Relaxed structures from a DFT study of W on Zr's site in HfZrO4 (Cmmm)

They can include metastable forms and reference structures, such as a clean host or a free molecule. Learned potentials proposed many of the starting structures, and made any amorphous part.

A periodic cell (Hf12O48WZr11, charge -4), relaxed in r2SCAN with forces of up to 0.13 eV/Å left:
72
Lattice="6.855 -6.8707 0 -6.855 -6.8707 0 0 0 -9.7154" pbc="T T T"
O 1.35 -10.354 -9.682
Hf -6.791 -6.854 -9.681
O -4.786 -6.86 -9.663
O -2.066 -6.86 -9.673
Hf -0.059 -6.852 -9.68
Hf -3.415 -3.52 -9.688
O -1.347 -3.469 -9.696
Hf 3.432 -3.489 -9.71
O -3.418 -8.919 -8.315
O -0.144 -12.395 -8.095
Zr -0.049 -10.295 -8.104
O 3.422 -9.011 -8.106
O 0.07 -8.204 -8.107
Zr 3.426 -6.851 -8.125
O 0.15 -5.527 -8.099
O -3.43 -4.817 -8.088
O 3.433 -4.736 -8.059
Zr 0.08 -3.424 -8.101
O -0.051 -1.332 -8.108
W -3.427 -6.952 -7.858
O -5.017 -6.802 -6.589
O -1.835 -6.81 -6.603
O 1.334 -10.348 -6.481
Hf -3.434 -10.007 -6.547
O 2.136 -6.89 -6.481
O 4.721 -6.902 -6.488
Hf -3.432 -3.495 -6.494
O -1.342 -3.481 -6.519
O -1.369 -10.186 -6.434
Hf 0.09 -6.857 -6.444
Hf 6.768 -6.855 -6.447
O 1.373 -3.321 -6.402
Zr -3.421 -6.918 -5.176
Zr -0.015 -10.299 -4.86
O 3.433 -8.994 -4.864
O -3.418 -4.763 -4.868
O 3.442 -4.737 -4.902
Zr -0.041 -3.428 -4.869
O -0.08 -12.406 -4.831
O 0.06 -8.194 -4.834
Zr 3.434 -6.827 -4.848
O 0.06 -5.533 -4.832
O -0.074 -1.324 -4.834
O -3.413 -8.969 -4.747
O 1.357 -10.327 -3.269
Hf -3.43 -3.47 -3.259
Hf 3.418 -3.482 -3.262
O -1.337 -10.304 -3.219
Hf -6.794 -6.87 -3.215
O -4.8 -6.87 -3.217
O -2.052 -6.872 -3.21
Hf -0.056 -6.868 -3.214
O 2.081 -6.876 -3.241
O 4.777 -6.883 -3.234
O -1.366 -3.455 -3.229
O 1.336 -3.432 -3.234
O 0.017 -12.416 -1.611
Zr 0.051 -10.301 -1.613
O -3.428 -9.015 -1.636
O 3.418 -9.028 -1.611
O 0.04 -8.197 -1.599
Zr -3.426 -6.928 -1.608
Zr 3.429 -6.909 -1.625
O -0.009 -5.55 -1.61
O -3.434 -4.78 -1.627
O 3.437 -4.806 -1.646
Zr -0.024 -3.431 -1.613
O -0.019 -1.321 -1.596
O -1.339 -10.344 -0.081
O 1.362 -3.496 -0.094
O 2.083 -6.871 -0.019
O 4.774 -6.877 -0.017

A periodic cell (Hf12O48WZr11, charge -3, atomic moments summing to 0.9 μB), relaxed in r2SCAN with forces of up to 0.23 eV/Å left:
72
Lattice="6.855 -6.8707 0 -6.855 -6.8707 0 0 0 -9.7154" pbc="T T T"
O 1.346 -10.338 -9.714
Hf -6.79 -6.861 -9.68
O -4.788 -6.87 -9.676
O -2.065 -6.872 -9.683
Hf -0.062 -6.861 -9.677
Hf -3.424 -3.524 -9.689
O -1.341 -3.464 -9.714
O -3.425 -8.967 -8.326
O -0.124 -12.39 -8.101
Zr 0 -10.296 -8.102
O 3.426 -9.013 -8.107
O 0.089 -8.203 -8.105
Zr 3.427 -6.844 -8.124
O 0.123 -5.52 -8.101
O -3.426 -4.8 -8.085
O 3.427 -4.736 -8.067
Zr 0.011 -3.424 -8.102
O -0.081 -1.332 -8.104
W -3.427 -6.966 -7.861
O -5.02 -6.794 -6.587
O -1.834 -6.809 -6.585
O 1.333 -10.344 -6.471
O -1.35 -10.19 -6.486
Hf -3.426 -9.995 -6.536
O 2.139 -6.898 -6.485
O 4.718 -6.899 -6.489
Hf -3.427 -3.493 -6.487
O -1.329 -3.471 -6.477
O 1.353 -3.319 -6.481
Hf 0.087 -6.852 -6.445
Hf 6.77 -6.85 -6.447
Zr -3.426 -6.918 -5.17
Zr -0.016 -10.294 -4.858
O 3.432 -8.995 -4.859
O -3.42 -4.757 -4.866
O 3.433 -4.735 -4.911
Zr 0.006 -3.423 -4.859
O -0.09 -12.394 -4.831
O 0.047 -8.196 -4.831
Zr 3.43 -6.831 -4.849
O 0.085 -5.524 -4.832
O -0.046 -1.326 -4.832
O -3.42 -8.975 -4.737
Hf -3.428 -3.477 -3.258
Hf 3.426 -3.495 -3.265
O -1.336 -10.308 -3.228
O 1.344 -10.323 -3.25
Hf -6.797 -6.864 -3.215
O -4.804 -6.865 -3.205
O -2.049 -6.867 -3.202
Hf -0.055 -6.864 -3.213
O 2.084 -6.881 -3.238
O 4.773 -6.885 -3.236
O -1.342 -3.451 -3.246
O 1.339 -3.439 -3.233
O 3.432 -4.813 -1.651
O -0.008 -12.409 -1.606
Zr 0.01 -10.304 -1.618
O -3.428 -9.031 -1.64
O 3.428 -9.032 -1.615
O 0.025 -8.201 -1.603
Zr -3.426 -6.932 -1.61
Zr 3.429 -6.932 -1.624
O 0.011 -5.538 -1.605
O -3.427 -4.781 -1.625
Zr -0.004 -3.434 -1.619
O -0.018 -1.33 -1.603
O -1.329 -10.318 -0.02
O 2.086 -6.874 -0.017
O 4.77 -6.876 -0.016
Hf 3.432 -3.51 -0.014
O 1.335 -3.449 -0.021

A periodic cell (Hf24O96WZr23, charge -3, atomic moments summing to 0.9 μB), relaxed in r2SCAN:
144
Lattice="-13.71 0 0 -6.855 -6.8707 9.7154 -6.855 6.8707 9.7154" pbc="T T T"
Hf -13.682 0.003 0.03
Hf -6.883 0.003 0.03
O -11.665 0.002 0.075
O -8.9 0.001 0.073
Zr -3.428 -0.006 1.598
W -10.283 -0.09 1.868
O -15.852 -0.01 3.24
O -4.713 -0.01 3.24
O -11.873 0.086 3.15
O -8.693 0.074 3.152
Hf -13.797 0.023 3.256
Hf -6.768 0.021 3.257
Zr -10.283 -0.042 4.529
Zr -13.704 -3.422 4.857
Zr -6.864 -3.422 4.857
O -17.137 -2.135 4.871
O -13.772 -1.329 4.875
O -6.793 -1.329 4.876
Zr -17.137 -0.012 4.88
O -13.808 1.343 4.887
O -6.76 1.342 4.886
O -17.136 2.111 4.858
O -10.28 2.124 4.85
Zr -13.714 3.438 4.861
Zr -6.852 3.438 4.861
O -10.28 -2.096 4.983
Hf -10.283 -3.494 6.439
Hf -10.283 3.42 6.436
Hf -17.138 -3.46 6.508
O -12.373 -3.453 6.481
O -8.192 -3.453 6.482
O -15.057 -3.446 6.481
O -5.508 -3.446 6.48
O -15.799 -0.027 6.499
Hf -13.68 0.002 6.481
O -11.668 0.015 6.462
O -8.897 0.014 6.462
Hf -6.885 0.002 6.481
O -4.766 -0.026 6.498
Hf -17.138 3.436 6.489
O -12.367 3.429 6.47
O -8.197 3.431 6.47
O -15.056 3.458 6.485
O -5.508 3.456 6.484
Zr -10.282 -0.02 7.957
O -13.706 -5.543 8.105
O -6.858 -5.543 8.105
O -17.137 -4.783 8.114
O -10.282 -4.771 8.117
Zr -13.713 -3.436 8.101
Zr -6.851 -3.435 8.101
O -17.138 -2.144 8.119
O -10.283 -2.124 8.083
O -13.724 -1.326 8.109
O -6.84 -1.326 8.109
Zr -17.138 -0.04 8.099
O -13.719 1.328 8.102
O -6.846 1.328 8.102
O -17.137 2.079 8.05
O -10.282 2.11 8.082
Zr -13.708 3.439 8.096
Zr -6.856 3.439 8.096
O -17.138 4.732 8.1
O -10.282 4.746 8.085
O -13.7 5.546 8.101
O -6.863 5.546 8.101
O -19.226 -3.453 9.726
O -15.049 -3.452 9.725
O -12.361 -3.407 9.707
Hf -10.282 -3.423 9.694
O -8.204 -3.406 9.707
O -18.49 0.014 9.732
O -15.786 0.014 9.732
Hf -13.692 0.008 9.718
O -11.626 0.002 9.7
O -8.939 0.001 9.7
Hf -6.873 0.008 9.718
Hf -17.136 3.347 9.732
O -19.235 3.398 9.71
O -15.038 3.398 9.71
O -12.358 3.424 9.71
Hf -10.282 3.418 9.694
O -8.205 3.425 9.711
O -11.618 6.855 9.693
O -8.947 6.854 9.694
Hf -17.137 -3.502 9.767
O -17.136 4.784 11.111
O -20.697 -5.524 11.317
O -13.581 -5.525 11.318
O -17.137 -4.799 11.345
O -10.282 -4.752 11.327
Zr -20.572 -3.442 11.334
Zr -13.703 -3.442 11.334
O -17.138 -2.121 11.336
O -10.283 -2.113 11.336
O -20.578 -1.319 11.337
O -13.697 -1.319 11.337
Zr -17.137 0.028 11.345
Zr -10.283 -0.002 11.307
O -20.573 1.329 11.347
O -13.702 1.329 11.347
O -10.282 2.108 11.334
Zr -20.565 3.455 11.333
Zr -13.707 3.455 11.333
O -10.283 4.74 11.331
O -20.659 5.539 11.329
O -13.613 5.538 11.328
O -17.138 2.129 11.383
Hf -17.138 -3.495 12.944
O -19.218 3.532 12.947
O -15.056 3.532 12.946
Hf -17.137 3.747 12.901
O -21.917 -3.415 12.958
O -19.234 -3.446 12.955
O -15.041 -3.445 12.954
O -12.358 -3.416 12.959
Hf -10.283 -3.444 12.952
O -22.652 -0.001 12.964
Hf -20.579 0.002 12.96
O -18.494 -0.01 12.954
O -15.781 -0.011 12.954
Hf -13.695 0.002 12.96
O -11.623 -0.001 12.964
O -21.913 3.41 12.959
O -12.362 3.409 12.96
Hf -10.283 3.43 12.959
O -17.137 2.14 14.523
O -17.138 -2.102 14.563
O -10.283 -2.117 14.571
O -20.579 -1.318 14.583
O -13.696 -1.318 14.583
Zr -23.992 -0.007 14.628
Zr -17.138 0.045 14.563
O -20.57 1.33 14.575
O -13.706 1.33 14.575
O -23.992 2.103 14.583
O -22.651 -0.007 16.236
Hf -20.585 0.007 16.21
O -18.492 0.017 16.18
O -15.783 0.015 16.18
Hf -13.69 0.006 16.209
O -11.624 -0.006 16.235
Zr -17.137 -0.017 17.809
Zr -23.993 -0.047 17.99

A periodic cell (Hf12O48WZr11, charge -3, net moment 1 μB), relaxed in HSE06 with forces of up to 0.12 eV/Å left:
72
Lattice="6.855 -6.8707 0 -6.855 -6.8707 0 0 0 -9.7154" pbc="T T T"
O 1.335 -10.341 -9.713
Hf -6.785 -6.863 -9.682
O -4.779 -6.874 -9.69
O -2.073 -6.875 -9.694
Hf -0.067 -6.863 -9.681
Hf -3.425 -3.527 -9.686
O -1.331 -3.468 -9.713
O -3.425 -8.961 -8.335
O -0.118 -12.384 -8.103
Zr -0.003 -10.297 -8.101
O 3.427 -9.003 -8.11
O 0.082 -8.21 -8.105
Zr 3.428 -6.841 -8.122
O 0.119 -5.514 -8.102
O -3.426 -4.802 -8.075
O 3.428 -4.744 -8.069
Zr 0.011 -3.425 -8.101
O -0.075 -1.339 -8.104
W -3.427 -6.976 -7.85
O -5.012 -6.788 -6.566
O -1.841 -6.801 -6.564
O 1.321 -10.339 -6.473
O -1.338 -10.194 -6.485
Hf -3.426 -9.974 -6.538
Hf 0.085 -6.851 -6.45
O 2.147 -6.899 -6.484
O 4.71 -6.899 -6.486
Hf 6.773 -6.85 -6.452
Hf -3.427 -3.485 -6.486
O -1.318 -3.467 -6.475
O 1.341 -3.324 -6.483
Zr -3.426 -6.925 -5.182
Zr -0.014 -10.293 -4.859
O 3.43 -8.988 -4.854
O -3.422 -4.762 -4.872
O 3.431 -4.742 -4.909
Zr 0.01 -3.423 -4.859
O -0.093 -12.387 -4.833
O 0.048 -8.204 -4.833
Zr 3.43 -6.829 -4.848
O 0.091 -5.516 -4.834
O -0.045 -1.333 -4.834
O -3.422 -8.965 -4.731
Hf -3.427 -3.481 -3.258
Hf 3.427 -3.498 -3.267
O -1.323 -10.305 -3.23
O 1.333 -10.326 -3.249
Hf -6.793 -6.864 -3.217
O -4.795 -6.865 -3.2
O -2.057 -6.866 -3.198
Hf -0.058 -6.864 -3.216
O 2.097 -6.882 -3.237
O 4.761 -6.885 -3.236
O -1.33 -3.454 -3.247
O 1.326 -3.435 -3.232
O 3.431 -4.822 -1.651
O -0.012 -12.402 -1.607
Zr 0.008 -10.304 -1.619
O -3.427 -9.027 -1.639
O 3.429 -9.026 -1.613
O 0.03 -8.209 -1.605
Zr -3.425 -6.936 -1.611
Zr 3.429 -6.935 -1.622
O 0.015 -5.531 -1.607
O -3.426 -4.789 -1.623
Zr -0.004 -3.434 -1.619
O -0.024 -1.338 -1.605
O -1.317 -10.314 -0.02
O 2.098 -6.874 -0.014
O 4.759 -6.876 -0.013
Hf 3.431 -3.517 -0.015
O 1.322 -3.445 -0.019

A periodic cell (Hf12O48WZr11, charge -4), relaxed in HSE06 with forces of up to 0.12 eV/Å left:
72
Lattice="6.855 -6.8707 0 -6.855 -6.8707 0 0 0 -9.7154" pbc="T T T"
O 1.331 -10.354 -9.699
Hf -6.787 -6.855 -9.686
O -4.779 -6.864 -9.684
O -2.072 -6.862 -9.69
Hf -0.061 -6.851 -9.684
Hf -3.411 -3.532 -9.681
O -1.334 -3.475 -9.693
Hf 3.417 -3.503 -9.708
O -3.418 -8.908 -8.346
O -0.132 -12.386 -8.095
Zr -0.026 -10.296 -8.103
O 3.416 -9.004 -8.113
O 0.07 -8.211 -8.109
Zr 3.427 -6.845 -8.125
O 0.15 -5.52 -8.096
O -3.434 -4.817 -8.068
O 3.438 -4.749 -8.062
Zr 0.105 -3.425 -8.104
O -0.032 -1.339 -8.11
W -3.425 -6.976 -7.844
Hf -3.437 -9.968 -6.561
O -5.006 -6.779 -6.558
O -1.84 -6.794 -6.574
O 1.315 -10.341 -6.477
O -1.34 -10.177 -6.464
O 2.152 -6.893 -6.478
O 4.71 -6.907 -6.488
Hf 6.771 -6.859 -6.452
Hf -3.421 -3.481 -6.492
O -1.32 -3.46 -6.513
Hf 0.092 -6.858 -6.449
O 1.358 -3.305 -6.394
Zr -3.418 -6.929 -5.179
Zr -0.022 -10.298 -4.862
O 3.428 -8.987 -4.855
O -3.42 -4.765 -4.877
O 3.445 -4.745 -4.896
Zr -0.036 -3.429 -4.87
O -0.091 -12.395 -4.835
O 0.056 -8.206 -4.831
Zr 3.436 -6.821 -4.845
O 0.071 -5.526 -4.833
O -0.072 -1.331 -4.83
O -3.411 -8.959 -4.734
O 1.331 -10.335 -3.259
Hf -3.437 -3.475 -3.258
Hf 3.407 -3.492 -3.262
O -1.325 -10.303 -3.225
Hf -6.795 -6.867 -3.218
O -4.796 -6.867 -3.204
O -2.057 -6.872 -3.2
Hf -0.055 -6.867 -3.216
O 2.095 -6.878 -3.24
O 4.763 -6.886 -3.234
O -1.359 -3.464 -3.243
O 1.313 -3.429 -3.236
O 3.443 -4.823 -1.65
O 0.001 -12.405 -1.611
Zr 0.022 -10.301 -1.615
O -3.428 -9.016 -1.636
O 3.42 -9.027 -1.61
O 0.04 -8.208 -1.599
Zr -3.424 -6.937 -1.604
Zr 3.431 -6.919 -1.622
O -0.008 -5.543 -1.613
O -3.432 -4.789 -1.625
Zr -0.039 -3.43 -1.615
O -0.029 -1.33 -1.599
O 1.335 -3.517 -0.115
O -1.314 -10.334 -0.05
O 2.097 -6.868 -0.019
O 4.762 -6.881 -0.014

A periodic cell (Hf12O48WZr11, charge -4), relaxed in HSE06:
72
Lattice="6.855 -6.8707 0 -6.855 -6.8707 0 0 0 -9.7154" pbc="T T T"
Hf -6.787 -6.866 -9.684
O -4.78 -6.88 -9.692
O -2.074 -6.861 -9.692
Hf -0.066 -6.853 -9.687
Hf -3.412 -3.536 -9.684
O -3.394 -8.95 -8.351
O -0.119 -12.386 -8.105
Zr 0.005 -10.298 -8.103
O 3.399 -8.996 -8.115
O 0.075 -8.21 -8.11
Zr 3.423 -6.841 -8.123
O 0.13 -5.532 -8.098
O -3.454 -4.805 -8.064
O 3.442 -4.751 -8.07
Zr 0.028 -3.428 -8.083
O -0.062 -1.324 -8.098
W -3.43 -6.977 -7.848
Hf -3.425 -9.959 -6.556
O -1.845 -6.791 -6.552
O 1.305 -10.329 -6.468
O -1.331 -10.202 -6.486
Hf 0.089 -6.857 -6.457
O 2.149 -6.895 -6.48
O 4.707 -6.909 -6.488
Hf 6.769 -6.854 -6.458
O -5.009 -6.764 -6.542
Hf -3.428 -3.475 -6.481
O -1.385 -3.444 -6.421
O 1.415 -3.311 -6.384
Zr -3.424 -6.923 -5.179
Zr -0.026 -10.296 -4.854
O -3.449 -4.768 -4.87
O 3.462 -4.753 -4.895
Zr 0.001 -3.427 -4.899
O -0.098 -12.39 -4.83
O 3.401 -8.98 -4.843
O 0.045 -8.205 -4.832
Zr 3.434 -6.824 -4.843
O 0.089 -5.529 -4.841
O -0.052 -1.322 -4.839
O -3.37 -8.957 -4.733
O 1.329 -10.329 -3.25
Hf -3.414 -3.483 -3.257
Hf 3.396 -3.493 -3.272
O -1.324 -10.303 -3.228
Hf -6.795 -6.874 -3.223
O -4.794 -6.881 -3.204
O -2.058 -6.854 -3.202
Hf -0.057 -6.856 -3.221
O 2.097 -6.871 -3.235
O 4.762 -6.903 -3.234
O -1.344 -3.458 -3.242
O 1.333 -3.433 -3.23
O 3.471 -4.83 -1.662
O -0.011 -12.406 -1.612
Zr 0.003 -10.305 -1.623
O -3.397 -9.019 -1.645
O 3.405 -9.024 -1.613
O 0.031 -8.207 -1.608
Zr -3.424 -6.941 -1.609
Zr 3.432 -6.936 -1.622
O 0.01 -5.543 -1.61
O -3.453 -4.797 -1.626
Zr -0.012 -3.43 -1.597
O -0.029 -1.329 -1.602
O -1.375 -3.482 -0.051
O 1.377 -3.463 -0.104
O -1.307 -10.318 -0.022
O 1.327 -10.345 -0.001
O 2.098 -6.864 -0.018
O 4.759 -6.886 -0.009
Hf 3.422 -3.524 -0.017

A periodic cell (Hf12O48WZr11, charge -3, net moment 1 μB), relaxed in DD-RSH-CAM with forces of up to 0.20 eV/Å left:
72
Lattice="6.855 -6.8707 0 -6.855 -6.8707 0 0 0 -9.7154" pbc="T T T"
O 1.33 -10.34 -9.713
Hf -6.785 -6.864 -9.688
O -4.784 -6.88 -9.707
O -2.068 -6.881 -9.71
Hf -0.066 -6.864 -9.687
Hf -3.425 -3.521 -9.687
O -1.327 -3.468 -9.713
O -3.425 -8.979 -8.319
O -0.108 -12.387 -8.106
Zr -0.002 -10.298 -8.102
O 3.428 -9.001 -8.112
O 0.074 -8.209 -8.108
Zr 3.429 -6.841 -8.122
O 0.109 -5.517 -8.105
O -3.426 -4.781 -8.069
O 3.428 -4.746 -8.085
Zr 0.008 -3.426 -8.102
O -0.069 -1.338 -8.107
W -3.427 -6.979 -7.849
O 1.316 -10.331 -6.474
O -1.332 -10.203 -6.485
Hf -3.426 -9.998 -6.533
Hf 0.082 -6.852 -6.456
O 2.152 -6.892 -6.483
O 4.706 -6.891 -6.484
Hf 6.776 -6.851 -6.457
O -5.011 -6.789 -6.546
O -1.842 -6.801 -6.544
Hf -3.427 -3.474 -6.485
O -1.313 -3.459 -6.475
O 1.335 -3.332 -6.484
Zr -3.426 -6.927 -5.179
Zr -0.01 -10.294 -4.858
O -3.424 -4.752 -4.878
O 3.43 -4.745 -4.892
Zr 0.008 -3.423 -4.858
O -0.088 -12.389 -4.836
O 3.429 -8.988 -4.85
O 0.046 -8.203 -4.836
Zr 3.43 -6.83 -4.844
O 0.087 -5.519 -4.837
O -0.043 -1.332 -4.837
O -3.423 -8.974 -4.738
Hf -3.427 -3.48 -3.257
Hf 3.427 -3.493 -3.263
O -1.318 -10.304 -3.232
O 1.329 -10.327 -3.248
Hf -6.797 -6.864 -3.219
O -4.8 -6.868 -3.189
O -2.052 -6.869 -3.188
Hf -0.054 -6.864 -3.218
O 2.103 -6.881 -3.235
O 4.755 -6.884 -3.234
O -1.326 -3.455 -3.247
O 1.321 -3.434 -3.233
O 3.43 -4.817 -1.65
O -0.013 -12.403 -1.61
Zr 0.008 -10.306 -1.619
O -3.427 -9.026 -1.638
O 3.429 -9.025 -1.616
O 0.031 -8.209 -1.609
Zr -3.425 -6.932 -1.611
Zr 3.429 -6.932 -1.621
O 0.016 -5.532 -1.61
O -3.426 -4.782 -1.621
Zr -0.004 -3.435 -1.619
O -0.026 -1.339 -1.609
O -1.313 -10.313 -0.019
O 2.105 -6.874 -0.012
O 4.753 -6.875 -0.012
Hf 3.43 -3.51 -0.018
O 1.316 -3.443 -0.019

A periodic cell (Hf12O48WZr11, charge -4), relaxed in DD-RSH-CAM with forces of up to 0.18 eV/Å left:
72
Lattice="6.855 -6.8707 0 -6.855 -6.8707 0 0 0 -9.7154" pbc="T T T"
O 1.333 -10.344 -9.712
Hf -0.061 -6.876 -9.713
Hf -3.431 -3.553 -9.659
O -3.409 -8.985 -8.453
O -0.102 -12.396 -8.125
Zr -0.022 -10.306 -8.104
O 3.435 -8.999 -8.102
O 0.041 -8.208 -8.101
Zr 3.433 -6.819 -8.112
O 0.092 -5.528 -8.126
O 3.434 -4.752 -8.104
Zr -0.008 -3.437 -8.104
O -0.05 -1.334 -8.098
O -3.421 -4.784 -8.042
W -3.428 -7.085 -7.745
Hf -3.433 -9.832 -6.605
O 1.307 -10.323 -6.479
O -1.337 -10.195 -6.5
O 2.141 -6.881 -6.481
O 4.72 -6.879 -6.476
Hf 6.811 -6.851 -6.493
Hf 0.052 -6.85 -6.49
Hf -3.429 -3.479 -6.479
O -1.308 -3.453 -6.467
O 1.328 -3.338 -6.521
O -4.986 -6.551 -6.379
O -1.864 -6.586 -6.376
Zr -3.429 -6.925 -5.087
Zr -0.021 -10.304 -4.874
O 0.025 -8.208 -4.856
O 3.426 -4.765 -4.86
Zr 0.039 -3.43 -4.869
O -0.005 -1.339 -4.861
O -0.137 -12.394 -4.83
O 3.427 -8.985 -4.846
Zr 3.429 -6.813 -4.848
O 0.137 -5.522 -4.834
O -3.425 -4.733 -4.847
O -3.435 -8.964 -4.711
O 1.33 -10.332 -3.264
O -1.319 -3.456 -3.262
Hf 3.435 -3.514 -3.278
O -1.314 -10.302 -3.231
Hf -6.798 -6.872 -3.246
O -4.8 -6.872 -3.184
O -2.049 -6.872 -3.183
Hf -0.05 -6.872 -3.246
O 2.1 -6.914 -3.233
O 4.757 -6.92 -3.232
Hf -3.421 -3.473 -3.25
O 1.321 -3.437 -3.231
O -3.43 -9.043 -1.655
O 3.427 -4.854 -1.683
O -0.012 -12.413 -1.626
Zr 0.019 -10.315 -1.629
O 3.422 -9.036 -1.596
O 0.05 -8.218 -1.623
Zr -3.426 -6.961 -1.568
Zr 3.427 -6.96 -1.623
O 0.022 -5.541 -1.62
O -3.426 -4.79 -1.614
Zr -0.002 -3.444 -1.624
O -0.039 -1.349 -1.622
O -1.295 -10.34 -0.043
Hf -6.791 -6.879 0
O -4.803 -6.905 -0.024
O -2.051 -6.908 -0.022
O 2.105 -6.885 -0.005
O 4.755 -6.886 -0.012
Hf 3.43 -3.552 -0.04
O -1.333 -3.468 -0.007
O 1.294 -3.453 -0.016

A periodic cell (Hf12O48WZr11, charge -4), relaxed in DD-RSH-CAM with forces of up to 0.32 eV/Å left:
72
Lattice="6.855 -6.8707 0 -6.855 -6.8707 0 0 0 -9.7154" pbc="T T T"
O 1.324 -10.339 -9.714
Hf -6.785 -6.862 -9.69
O -4.778 -6.881 -9.699
O -2.075 -6.872 -9.704
Hf -0.068 -6.857 -9.694
Hf -3.418 -3.527 -9.686
O -3.404 -8.972 -8.314
O -0.106 -12.387 -8.101
Zr -0.002 -10.297 -8.104
O 3.417 -8.994 -8.113
O 0.081 -8.207 -8.111
Zr 3.429 -6.846 -8.123
O 0.11 -5.536 -8.103
O -3.439 -4.788 -8.069
O 3.439 -4.752 -8.076
Zr 0.013 -3.424 -8.109
O -0.079 -1.315 -8.107
W -3.428 -6.973 -7.842
O 1.311 -10.322 -6.475
O -1.332 -10.205 -6.484
Hf -3.435 -10.001 -6.537
Hf 0.088 -6.855 -6.468
O 2.155 -6.892 -6.482
O 4.7 -6.896 -6.481
Hf 6.768 -6.859 -6.464
O -5.011 -6.805 -6.527
O -1.846 -6.829 -6.528
Hf -3.413 -3.478 -6.484
O -1.359 -3.442 -6.389
O 1.385 -3.314 -6.383
Zr -3.426 -6.923 -5.187
Zr -0.011 -10.293 -4.859
O -3.448 -4.758 -4.871
O 3.448 -4.749 -4.892
Zr 0.009 -3.427 -4.881
O -0.083 -12.391 -4.837
O 3.404 -8.98 -4.842
O 0.056 -8.2 -4.834
Zr 3.429 -6.833 -4.84
O 0.083 -5.532 -4.843
O -0.057 -1.316 -4.832
O -3.386 -8.969 -4.742
Hf -3.415 -3.483 -3.255
Hf 3.413 -3.486 -3.264
O -1.319 -10.304 -3.233
O 1.329 -10.328 -3.247
Hf -6.795 -6.868 -3.228
O -4.792 -6.879 -3.194
O -2.061 -6.858 -3.191
Hf -0.059 -6.858 -3.227
O 2.104 -6.868 -3.233
O 4.753 -6.889 -3.234
O -1.333 -3.457 -3.246
O 1.327 -3.434 -3.238
O 3.462 -4.817 -1.656
O -0.015 -12.404 -1.612
Zr 0.007 -10.305 -1.623
O -3.403 -9.021 -1.641
O 3.407 -9.017 -1.619
O 0.03 -8.206 -1.612
Zr -3.426 -6.931 -1.609
Zr 3.429 -6.93 -1.624
O 0.019 -5.548 -1.613
O -3.456 -4.788 -1.627
Zr -0.006 -3.429 -1.591
O -0.028 -1.322 -1.605
O -1.378 -3.483 -0.086
O 1.376 -3.462 -0.113
O -1.308 -10.318 -0.022
O 2.108 -6.868 -0.014
O 4.75 -6.874 -0.012
Hf 3.424 -3.51 -0.015
